Computed values

Within LDA, MgZnSe<sub>2</sub> in No. 8 is found to have a calculated E<sub>g</sub> (direct) of 1.639 eV.

BaPbZr<sub>2</sub>O<sub>6</sub> in No. 25 (+1.6% [001] uniaxial strain, lateral dimensions fixed) was studied in PBE, where its E(ε) − E(0) equals 1.938 meV/atom and its σ (uniaxial, tension positive) equals 2.365 GPa.

Pb<sub>3</sub>ZrHf<sub>2</sub>O<sub>9</sub> in No. 99 was studied in PBE (remark: doubtful: it includes the strain energy of another functional's geometry), where its ΔE<sub>f</sub> equals -2.54 eV/atom.

hexagonal Ag<sub>2</sub>O ([11-20] axis strained uniaxially by -1%) was studied in PBE+D4, where its volume equals 14.0 Å³/atom. In the lab, unstrained Ag2O (Pn-3m) shows a volume of 17.98 Å³/atom (diffraction).

Within PBEsol+SOC, Ge is found to have a volume of 23.2 Å³/atom. Experimentally, it has a volume of 22.63 Å³/atom (diffraction).

HfTi<sub>3</sub>O<sub>8</sub> in No. 115 was studied in PBE, where its volume equals 10.4 Å³/atom.

Within LDA, KNaH<sub>4</sub>N<sub>2</sub> in No. 6 (at a pressure of 1.5 GPa) is found to have a volume of 9.9 Å³/atom.

Within PBEsol, paraelectric LiNbO<sub>3</sub> (at a pressure of 4 GPa) is found to have a m<sub>e</sub>* of 0.59 mₑ.

HfZr4TiN6 in Cm (-1.2% biaxial strain in the (100) plane) was studied in PBE, where its average DOS within approximately ±0.4 eV of the Fermi level equals 0.299 states/eV per atom, its E(ε) − E(0) equals 4.829 meV/atom and its direction-averaged in-plane stress σ<sub>ip</sub> (positive for tension) equals -5.537 GPa.

Within PBE, a 2D sheet of VSnS<sub>4</sub> (under an in-plane biaxial strain of -0.75%) is found to have a magnetic moment per atom of 0.13 μB per atom.

MgI<sub>2</sub> in No. 166 (biaxially strained by +1.5% in the (0001) plane) was studied in HSEsol, where its calculated bandgap equals 4.01 eV.

NaNiTiF6 in P321 was studied in PBE+U, where its maximum site-projected spin moment equals 1.840 μB.

CaTi<sub>2</sub>GeO<sub>6</sub> in No. 225 (at a pressure of 6 GPa) was studied in GLLB-SC, where its calculated bandgap equals 4.22 eV.

Within GW (G0W0 from LDA), cubic perovskite LiTaO<sub>3</sub> is found to have a calculated bandgap of 3.85 eV. In the lab, LiTaO3 (R3c) shows a band gap of 4.7 eV.

orthorhombic tridymite (SiO<sub>2</sub>) in No. 20 (biaxially strained by +1% in the (001) plane) was studied in Vashishta (force field), where its E(ε) − E(0) equals 0.589 meV/atom and its direction-averaged in-plane stress σ<sub>ip</sub> (positive for tension) equals 0.649 GPa.

Within LDA, TiAl<sub>2</sub> in No. 225 is found to have a volume of 19.2 Å³/atom. Measurements on TiAl2 (Cmmm) find a volume of 16.09 Å³/atom (diffraction).

CuTe in No. 194 was studied in MACE-MPA-0 (machine-learned potential), where its ΔE<sub>f</sub> equals -0.04 eV/atom. When CuTe (Pmmn) is measured, the formation enthalpy is -23.6 kJ/mol (powder, 298 K, emf).

Sn<sub>2</sub>STe in No. 123 was studied in r2SCAN, where its volume equals 28.7 Å³/atom.

K2SnBr6 in P21/c was studied in r2SCAN, where its m<sub>e</sub>* equals 0.66 mₑ.

Cd<sub>3</sub>ZnSe<sub>2</sub>Te<sub>2</sub> in No. 8 (-3% [001] uniaxial strain, lateral dimensions fixed) was studied in r2SCAN, where its m<sub>h</sub>* (harmonic average over directions) equals 0.255 mₑ and its σ (uniaxial, tension positive) equals -2.336 GPa.

Within AM05, Ag<sub>2</sub>PbGeTe<sub>4</sub> in No. 40 is found to have a volume of 30.8 Å³/atom.

CuAgInSn in P3m1 (+3% biaxial strain in the (10-10) plane, other dimensions held) was studied in PBEsol, where its average nearest-neighbor distance ⟨d<sub>NN</sub>⟩ equals 2.640 Å, its minimum first-shell distance around Cu equals 2.603 Å and its longest Cu–X distance (X = first-shell neighbor) equals 2.754 Å.

ZrW<sub>2</sub> in No. 227 (+2.4% [111] uniaxial strain, lateral dimensions fixed) was studied in EAM (force field), where its E(ε) − E(0) equals 11.17 meV/atom and its σ (uniaxial, tension positive) equals 7.827 GPa.

Within PBEsol, CdZnHf<sub>4</sub>O<sub>10</sub> in No. 38 is found to have a m<sub>e</sub>* of 0.49 mₑ.

Within LDA, α-GaPO<sub>4</sub> (biaxially strained by +2.4% in the (0001) plane) (remark: doubtful) is found to have a m<sub>h</sub>* (harmonic average over directions) of 4.978 mₑ.

Within HSE06@PBE, GaAlAsSb in No. 160 (biaxially strained by +1.6% in the (0001) plane) is found to have a calculated E<sub>g</sub> (direct) of 0.733 eV.

Within PBE+D3(BJ), TaW<sub>2</sub>MoS<sub>8</sub> in No. 25 ([100] axis strained uniaxially by +0.8%) is found to have an average DOS within approximately ±0.4 eV of the Fermi level of 0.218 states/eV per atom, an E(ε) − E(0) of 0.710 meV/atom and a σ (uniaxial, tension positive) of 1.721 GPa.

tetragonal ZrO<sub>2</sub> (biaxially strained by -0.75% in the (110) plane) was studied in PBE, where its lattice parameter a equals 3.615 Å, its c-axis length equals 5.241 Å, its crystallographic density D<sub>x</sub> equals 5.976 g/cm³, its average nearest-neighbor distance ⟨d<sub>NN</sub>⟩ equals 2.080 Å, its minimum first-shell distance around O equals 2.080 Å and its longest O–X distance (X = first-shell neighbor) equals 2.080 Å. As measured, unstrained ZrO2 (P42/nmc) has a = 3.592, c = 5.179 Å (diffraction). As measured, unstrained ZrO2 (tetragonal, P42/nmc) has a density of 6.1 g/cm³ (high-temperature form).

SiC3 in P-6m2 was studied in PBE+D3(BJ)+SOC, where its volume equals 12.3 Å³/atom.

TiVO<sub>4</sub> in No. 65 was studied in PBE, where its lattice parameter a equals 6.513 Å, its unit-cell parameter b equals 6.573 Å, its c-axis length equals 2.901 Å, its crystallographic density D<sub>x</sub> equals 4.353 g/cm³ and its average nearest-neighbor distance ⟨d<sub>NN</sub>⟩ equals 1.934 Å.

Within GFN1-xTB (tight binding), In<sub>3</sub>GaN<sub>4</sub> in No. 156 (+3.6% biaxial strain in (10-10), no Poisson relaxation) is found to have an E(ε) − E(0) of 23.12 meV/atom and a direction-averaged in-plane stress σ<sub>ip</sub> (positive for tension) of 5.897 GPa.

Pt<sub>3</sub>PdSi<sub>4</sub> in No. 6 was studied in r2SCAN, where its average DOS within approximately ±0.2 eV of the Fermi level equals 0.218 states/eV per atom.